Simulation summary

formula	space group	system	functional	remark	result	measured
rhombohedral Mg₂LaAu₄Zn	No. 166	-	DFT-r2SCAN	-	unit-cell parameter a 4.529 Å; c 27.19 Å; volumetric mass density 10.73 g/cm3; average nearest-neighbor distance 2.795 Å; shortest interatomic distance 2.712 Å	-
monoclinic Y₄SiSbTe₂	No. 10	neutral Si_{Te} (site 1 of 2), 32-atom cell, chemical potentials of the pure elements	DFT-HSE06	doubtful: it includes the strain energy of another functional's geometry	ΔEf 1.59 eV	-
tetragonal Hf₅Si₄	No. 92	Ta_{Hf} (6-fold site), sublattice concentration 1/20	HSEsol	-	density of electronic states g(E) within roughly 0.4 eV on either side of the Fermi level 0.373 states/eV per atom	-
hexagonal LaNiSb	No. 194	Pb_{Sb}, sublattice concentration 1/8	DFT-r2SCAN	-	unit-cell parameter a 4.422 Å; c 8.488 Å; average bond length at the dopant site (3 nearest neighbors) 2.616 Å; ΔV_atom/V_atom 0.560 %	-
A15 Mo3Pt	Pm-3n	-	PBEsol+DMFT	-	largest long-lived d-shell local moment in the paramagnetic state 0.124 Bohr magnetons; maximum equal-time d-shell moment 1.780 Bohr magnetons	-
trigonal RbAg₃CdC₆N₆	No. 149	neutral Va_{C}, 34-atom host supercell	DFT-PBEsol	-	cell spin magnetic moment 2 Bohr magnetons; largest atomic spin magnetic moment 1.404 Bohr magnetons	-
tetragonal Sn₂TiO₄	No. 135	Te_{Sn}, sublattice concentration 1/8	PBE0-1/3	-	theoretical largest spacing between adjacent energy levels near the Fermi level 2.051 eV; theoretical energy gap between occupied and unoccupied states 2.051 eV	Sn2TiO4 (P42/mbc): optical gap = 1.5 eV (roughly, the onset of the photovoltage, at an unstated temperature, by surface photovoltage spectroscopy, on a powder)
hexagonal Mg₂RhSi	No. 194	neutral Va_{Rh}, 32-atom host supercell	optB86b-vdW	-	density of electronic states g(E) within roughly 0.4 eV on either side of the Fermi level 0.234 states/eV per atom	-
Ti2Ru6B	Fm-3m	-	PET-MAD-S 1.6 (machine-learned potential)	-	formation energy per atom -0.31 eV atom⁻¹	-
monoclinic Ge₇SSe₅Te	No. 8	neutral Hᵢ, 42-atom cell, chemical potentials of the pure elements	DFT (LDA)	doubtful: it includes the strain energy of another functional's geometry	ΔEf 0.91 eV	-
tetragonal PTO	No. 99	Mg_{Ti}, sublattice concentration 1/8	r2SCAN+rVV10	-	substitution energy E_sub 5.73 eV	-
monoclinic TlCu₃S₂	No. 12	(110) facet, 10.9 Å slab	MS1	-	ionisation energy 4.41 eV	-
cubic KNa₂Sb	No. 225	(110) facet, 5.4 Å slab	DFT-PBEsol	-	surface formation energy 0.30 J/m²	-
orthorhombic ordered Sr₂Al₁.₅Ga₁.₅	No. 38	-	SG4	-	formation energy per atom -0.30 eV atom⁻¹	-
tetragonal ordered NaIn₀.₅Ga₀.₅Se₂	No. 82	(100) facet, 13.4 Å slab	DFT-HSE06	-	theoretical band gap Eg 2.29 eV	-
Zn2In3	P4/mbm	(100) surface, 10.8 Å film	MACE-MPA-0 (machine-learned potential)	-	surface formation energy 0.44 J/m²	-